Calculated properties

Crystal & Space group & Case & Theory & Remark & Result & experimental value \\
\hline
LiH4BO4 (lithium metaborate dihydrate) & P2, no. 3 & - & r2SCAN+rVV10 & - & barrier to sliding 20.10 meV/Å²; barrier to sliding, at the harder gap if there are two 20.10 meV/Å² & - \\
Co3F8 & Cmmm, no. 65 & - & r2SCAN+U & - & formation energy -2.2 eV per atom & - \\
Fe3GaSe6 & P6_3, no. 173 & - & r²SCAN & - & volume 25 Å³ per atom & - \\
BaF2 & P42/mnm & - & r²SCAN & - & magnetic moment 0.0 μB per atom & - \\
BaSr2Ca4 & I4/mmm, no. 139 & - & r²SCAN & - & density 2.24 g/cm³; cohesive energy 1.97 eV/atom & - \\
K2SnBr6 (potassium hexabromostannate) & P-31m, no. 162 & - & HSE06 & - & theoretical least direct gap 2.88 eV & - \\
Eu2MgPBr3 & P-3m1, no. 164 & - & r2SCAN+rVV10 & the magnetic order is undecided & largest atomic moment 6.88 μB; magnetisation 0.00 T; lead of parallel spins over the best other order 0.0 meV per magnetic atom & - \\
K2TlSb & Fm-3m, no. 225 & - & HSE06 & - & theoretical band gap 1.1 eV & - \\
VO (vanadium monoxide) & Pmmn, no. 59 & compare: mixture & GGA-PBE & - & volume in PBE 9.54 Å³ per atom; formation energy in PBE -1.663 eV per atom; largest moment on an atom in PBE 1.72 μB & VO (Fm-3m): volume = 8.57 Å³/atom (diffraction); VO (face-centred cubic, Fm-3m): formation enthalpy = -431.8 kJ/mol (298 K) \\
BaSrAl8Te14 & C2 & - & r2SCAN+rVV10 & - & theoretical band gap 1.4 eV & - \\
MgHg2Se3 & Imm2, no. 44 & - & r2SCAN+rVV10 & - & volume 28 Å³ per atom & - \\
AcPo & Pm-3m, no. 221 & - & GGA-PBE & - & volume 36 Å³ per atom & - \\
K4ZnBi2 & C222_1, no. 20 & - & HSE06 & - & theoretical band gap 1.0 eV & - \\
Nowotny–Juza LiCdAs & - & - & r²SCAN & - & volume 21 Å³ per atom & - \\
EuGdO2Cl & C2/m, no. 12 & - & GGA-PBE & - & theoretical band gap 0.2 eV & - \\
Ti2Al3C4 & P6_3/mmc, no. 194 & - & GGA-PBE & - & magnetic moment 0.0 μB per atom & - \\
MgV2Rh5Pd4 & Pmm2, no. 25 & - & r²SCAN & - & formation energy -0.4 eV per atom & - \\
SrZnOS & P63mc & - & GGA-PBE & - & formation energy -1.8 eV per atom & - \\
Co2Ga2O5 & C2/m, no. 12 & - & r2SCAN+U & - & formation energy -1.8 eV per atom & - \\
ordered Cs0.5Rb0.5NbO3 & P-1, no. 2 & - & r²SCAN & - & volume 18 Å³ per atom & - \\
LaLuS3 & Cmcm, no. 63 & - & r2SCAN+rVV10 & - & theoretical least direct gap 1.49 eV & - \\
Ni2AuIn4Ga & R-3m, no. 166 & - & r²SCAN & - & magnetic moment 0.0 μB per atom & - \\
β-lithium nitride & P6_3/mmc, no. 194 & temperature: 300, doping: 21 & r²SCAN & - & peak power factor with holes at 300 K for 10 fs along the best axis 17.6 μW/(cm K²); ratio of the best axis's peak power factor with holes at 300 K to the worst axis's at that doping 2.5 & - \\
rock-salt rubidium chloride & Fm-3m, no. 225 & - & r2SCAN+rVV10 & - & bulk modulus 19 GPa & bulk modulus = 16 GPa (cubic, polycrystal, 293 K) \\
LaB7C & P-3m1, no. 164 & - & r²SCAN & - & density 4.55 g/cm³; energy above competing phases 204 meV/atom; cohesive energy 6.40 eV/atom & - \\
Li3Sc4Pt4Si4 & P-43m & - & r²SCAN & - & density 7.77 g/cm³; energy above competing phases 32 meV/atom; cohesive energy 5.16 eV/atom; states at Fermi level 0.30 per eV per atom & - \\
GeNCl & Pca2_1, no. 29 & - & rev-vdW-DF2 & - & magnetic moment 0.0 μB per atom & - \\
LiAlSiTe4 & I-4, no. 82 & - & HSEsol & - & magnetic moment 0.0 μB per atom & - \\
YC2 & P42/mnm & - & GGA-PBE & - & volume 15 Å³ per atom & YC2 (I4/mmm): volume = 13.95 Å³/atom (diffraction) \\
NaBaUTe3 & C2/m & - & GGA-PBE & - & volume 37 Å³ per atom & - \\
Tl5BrF4 & P4 & - & r2SCAN+rVV10 & - & magnetic moment 0.0 μB per atom & - \\
Na2Li5F7 & P-1, no. 2 & - & r2SCAN+rVV10 & - & density 2.64 g/cm³; energy above competing phases 62 meV/atom; cohesive energy 4.26 eV/atom & - \\